{"compound": "Sb2S3", "space_group": "R-3m", "method": "HSE06@PBE", "calculated direct gap Eg,dir [eV]": 0.557, "measured": "Sb2S3 (Pnma): smallest direct gap = 1.72 eV (single crystal, optical absorption)"}
{"compound": "WMoS2Se2", "space_group": "P-6m2", "system": "neutral S interstitial, 24-atom cell", "method": "HSE06@PBE", "calculated widest gap in the density of states around EF [eV]": 0.875, "calculated energy of the lowest unoccupied state relative to the highest occupied state [eV]": 0.875, "measured": "WMoS2Se2 (alloy, P63/mmc): optical gap = 1.74 eV (nanostructure, UV-Vis absorbance)"}
{"compound": "ordered Mg₀.₅Zn₀.₅O(11-20) surface", "space_group": "R-3m", "system": "7.5-Å-thick slab", "method": "DFT-PBEsol", "electron affinity (EA) [eV]": 3.77}
{"compound": "magnesium silicon nitride(11-20) surface", "space_group": "P3m1", "system": "9.3-Å-thick slab", "method": "LAK", "remark": "doubtful: it includes the strain energy of another functional's geometry", "specific surface energy [J m⁻²]": 0.94}
{"compound": "In2GaTe2Se", "space_group": "P3m1", "system": "(11-20) surface, 8.4 Å film", "method": "revPBE", "remark": "doubtful: it includes the strain energy of another functional's geometry", "specific surface energy [J m⁻²]": 0.04}
{"compound": "AlInO3", "space_group": "P63/mmc", "system": "(10-10) surface, 5.6 Å film", "method": "DFT-r2SCAN", "specific surface energy [J m⁻²]": 1.02}
{"compound": "GeBiInTe₄", "space_group": "R3m", "system": "two-dimensional crystal, 1-layer", "method": "rev-vdW-DF2", "average nearest-neighbor distance [Å]": 2.957, "geometric thickness (center to center of the outermost atoms) [Å]": 10.98, "lattice parameter a [Å]": 4.264}
{"compound": "Na₃AgGe₂S₆", "space_group": "P1", "method": "DFT-PBEsol", "remark": "doubtful: it includes the strain energy of another functional's geometry", "formation energy referenced to the Cmc21 phases of Ag₂GeS₃ and Na₂GeS₃ [meV/atom]": 14.25}
{"compound": "PbSnO₂ (lead tin oxide)", "space_group": "P4/nmm", "system": "two-dimensional crystal, 2 layers thick", "method": "PBE0@PBE", "valence band maximum below the vacuum level [eV]": 4.24}
{"compound": "HfZrGeTiO₈", "space_group": "I-4", "method": "DFT-r2SCAN", "remark": "doubtful: it includes the strain energy of another functional's geometry", "formation energy referenced to the I-4 phases of HfZr₂TiO₈ and HfGe₂TiO₈ [meV/atom]": -50.57}
{"compound": "InGaScAlO₆", "space_group": "R3", "method": "SevenNet-l3i5 (machine-learned potential)", "Debye temperature from elastic constants [K]": 587.5}
{"compound": "Al₆Te₃SeS₂", "system": "two-dimensional crystal", "method": "DFT-PBEsol", "remark": "doubtful: the cell and its end members may not have kept one structure", "mixing energy relative to isostructural Al₂TeSe and Al₂TeS sheets [meV/atom]": -2.164}